1. Ga2SeTe2 in Cc, No. 9: r2SCAN calculated band gap E_g 1.56 eV [observed: Ga2SeTe2 (defect zincblende, vacancies without long-range order, F-43m): band gap = 1.27 eV (optical transmission and reflectance)]